DFT results

| compound | space group | system | method | remark | result | measured |
|---|---|---|---|---|---|---|
| alpha-Ta | - | substitutional Mo impurity (Mo_{Ta}), 1/32 substitution | GGA-PBE | - | density of states within about 0.4 eV of the Fermi level 1.217 states/eV per atom | - |
| L11 PtAg | R-3m | (11-20) surface, 9.7 Å film | EAM (force field) | - | surface energy 1.8 J/m² | - |
| Be₆ZnCdO₈ | Imm2, #44 | - | mBJ | - | hole mass (harmonic mean over directions) 1.775 m_e | - |
| Ba₂OS | P3m1, #156 | (11-20) surface plane, t_film = 9.2 Å | DFT-LDA | - | electron affinity 2.1 eV | - |
| Ti₃AlO₆ | R3, #146 | - | GGA-PBEsol | - | formation energy -3.0 eV per atom | - |
| LiMg₂Ga | Fm-3m, #225 | - | DFT-LDA | - | density of states within about 0.2 eV of the Fermi level 0.258 states/eV per atom; mean Fermi velocity 6.715 10⁵ m/s | - |
| B₃Al₂P₅ | Cm, #8 | Ti substituting for Al (Ti_{Al}) (site 1 of 2), 1/6 substitution | GGA-PBE | - | substitution energy 0.2 eV | - |
| VNbO₄ | P2₁, #4 | neutral Nb vacancy (Vac_{Nb}), 36-atom simulation cell, with respect to the elemental phases | r²SCAN | doubtful: it includes the strain energy of another functional's geometry | formation energy 5.6 eV | - |
| CaPd₂Ge₂ | I4/mmm, #139 | Hf substituting for Ca (Hf_{Ca}), 1/5 substitution | GGA-PBEsol | - | substitution energy 1.4 eV | - |
| In₅GaSe₄S₂ | Cm, #8 | 2D form, 1L | HSE06@PBE | doubtful | electron affinity 4.1 eV | - |
| Mo₂Se₃Te | Pmc2₁, #26 | 2D form, 1L | PBE+D3(BJ) | - | cleavage energy 0.6 J/m² | - |
| ScInGaAlN4 | P2/m | - | GGA-PBEsol | - | formation energy -0.8 eV per atom | - |
| Zn₂SnGeP₄ | I-4, #82 | - | GGA-PBEsol | - | volume 21 Å³ per atom | - |
| Cu4Al | R-3m | (10-11) surface, 9.0 Å film | GGA-PBEsol | - | density of states within about 0.2 eV of the Fermi level 0.346 states/eV per atom | - |
| InGaZnO₄ | R3m, #160 | - | SevenNet-l3i5+D3(BJ) (machine-learned potential) | - | volume 12 Å³ per atom | - |
| WMoSe4 | C2/m | sheet, 1 layer | HSE06@PBE | - | computed smallest direct gap 2.054 eV | bulk WMoSe4 (alloy, P63/mmc): smallest direct gap 1.6 eV (80 K, reflectance) |
| CdI2-type MgBr₂ | - | 2D form, 1L | HSE | - | computed band gap 6.1 eV | bulk MgBr2 (P-3m1): band gap 8.2 eV |
| Fe₇Co₆Ni | P2/m, #10 | neutral Co vacancy (V_{Co}) (site 2 of 3), 28-atom supercell | GGA-PBE | - | density of states within about 0.4 eV of the Fermi level 0.779 states/eV per atom; spin polarisation near the Fermi level -58.98 %; net spin moment of the cell 59.7 μB; largest spin moment on one atom 2.849 μB | - |
| BN | - | neutral B vacancy in a sheet, under +1.6% of biaxial strain in its plane, 32-atom cell | optB88-vdW | - | net spin moment of the cell 3 μB; largest spin moment on one atom 0.726 μB | - |
| TaNbO₅ | Pm, #6 | P substituting for O (P_{O}) (site 5 of 5), 1/20 substitution | HSE06@PBE | - | computed widest gap near the Fermi level 1.855 eV; computed gap between filled and empty levels 1.855 eV; net spin moment of the cell 1 μB; largest spin moment on one atom 0.291 μB | - |
| ZrHfO₄ | P2/c, #13 | (001) surface plane, t_film = 5.3 Å | GGA-PBEsol | - | mean distance to the nearest neighbour 2.047 Å; distance between the film's outermost nuclei 3.655 Å; shortest distance between two atoms 2.029 Å | - |
| TaNbAsP | Imm2, #44 | (010) surface plane, t_film = 3.4 Å | rev-vdW-DF2 | - | ionization potential 5.1 eV | - |
| CaCdC₂O₆ | R-3, #148 | - | MACE-MPA-0 (machine-learned potential) | - | formation energy -2.0 eV per atom | - |
| diamond-cubic Ge | Fd-3m | (111) surface, 9.8 Å film, hydrogen-capped | r²SCAN | - | electron affinity 3.8 eV | - |